Computed values

DFT (r2SCAN) run on hexagonal PuAgCd (P-6m2) finished: Re(ε) at 633 nm = -3.1, imaginary permittivity ε″ at 633 nm = 24
DFT (r2SCAN) run on V2NiPd3 (Pmm2) finished: average QTAIM charge of V = 1.11 e, average QTAIM charge of Ni = -0.31 e, average QTAIM charge of Pd = -0.64 e
DFT (r2SCAN) run on orthorhombic YPd2Al5 (Immm) finished: ε″ (interband, 0.5 eV) = 44, ε″ (interband, 0.75 eV) = 31, ε″ (interband, 1 eV) = 27, ε″ (interband, 1.25 eV) = 22, ε″ (interband, 1.5 eV) = 24, ε″ (interband, 2 eV) = 24
r²SCAN+rVV10 run on monoclinic tin tetrafluoride (SnF4) (P21/c) finished: volume per atom = 13.4 A^3/atom; vs experimental value: SnF4 (I4/mmm): volume 13.01 Å³/atom (diffraction)
DFT (r2SCAN) run on tetragonal CeTl2Sn (P4/mmm) finished: maximum ρλ over the transport axes = 14.7 ×10⁻¹⁶ Ω m²
DFT (r2SCAN) run on tetragonal La3Y4Ag (P4/mmm) finished: Re(ε) at 633 nm = -5.0, imaginary permittivity ε″ at 633 nm = 20
r²SCAN+rVV10 run on orthorhombic Ca4AsNTe (Cmcm) finished: per-atom electron population of the occupied As(4s) states = 1.8, occupied As 4s band centre relative to the VBM = -9.47 eV, per-atom electron population of the occupied As(4p) states = 5.0, occupied As 4p band centre relative to the VBM = -1.33 eV, per-atom electron population of the occupied N(2p) states = 4.9, occupied N 2p band centre relative to the VBM = -1.51 eV
DFT (r2SCAN) run on orthorhombic LaPdAu (Cmcm) finished: wavelength of the reflectance dip = 440 nm, R_min at the reflectivity dip = 37 %
DFT (r2SCAN) run on monoclinic Y3PtGe3 (C2/m) finished: shear elastic modulus = 58.5 GPa, Young's modulus = 146 GPa, Poisson's ratio σ = 0.25, crystal density = 7.54 g/cm3, hydrostatic bulk modulus = 96.7 GPa, universal anisotropy = 0.19
DFT (r2SCAN) run on monoclinic Ca2RhN2 (C2/m) finished: magnetic moment = 0.00 μ_B/atom
r²SCAN+rVV10 run on triclinic C12H32O22Yb2 (P-1) finished: spin splitting between the valence band edges = 0.32 eV, fully spin-polarised energy range at the bottom of the conduction band = 4.30 eV
DFT (r2SCAN) run on HfZr3Co8 (R3m) finished: maximum ρλ over the transport axes = 18.3 ×10⁻¹⁶ Ω m², spin polarisation of the current = 47 %
DFT (r2SCAN) run on ZnTi6N4 (Cmcm) finished: mean Zn Bader volume = 20.7 Å3, mean Ti Bader volume = 9.4 Å3, mean N Bader volume = 11.6 Å3
r²SCAN+rVV10 run on Rb2SrPaTe4 (P2/m) finished: electron effective mass mn* (density of states) = 12 m₀, effective density of states in the conduction band at room temperature = 1.1e+21 cm^-3, energy offset of the next same-spin conduction band = 0.06 eV, hole density-of-states effective mass = 17 m₀, Nv at room temperature = 1.7e+21 cm^-3, splitting between the top valence band and the next same-spin band = 0.04 eV
r²SCAN+rVV10 run on monoclinic RbK2TlBr4 (P2/m) finished: electron m* (∥ b) = 0.43 m₀, effective electron mass at 5° to the ab-plane normal = 0.61 m₀, me* (5° from [100]) = 1.4 m₀
DFT (r2SCAN) run on tetragonal SrAg6Ga2 (P4/mmm) finished: unscreened Drude plasma frequency ħω_p = 5.60 eV, lowest of the three principal unscreened plasma energies = 4.95 eV, energy of the lowest plasmon mode = 7.88 eV, −ε′/ε″ (633 nm) = 1.4, solar absorptivity of the opaque material = 23 %, visible transmittance T_vis at a film thickness of 10 nm = 35 %